DFT results

crystal; space group; system; functional; cell volume per atom [Å3/atom]; measured
TiFe; Pm-3m; at 8 GPa; GGA-PBE; 12.4; TiFe (Pm-3m) at ambient pressure: volume 13.18 Å³/atom (diffraction)
HfSi₅Ge₆; C2, monoclinic; -; SevenNet-l3i5 (machine-learned potential); 22.7; -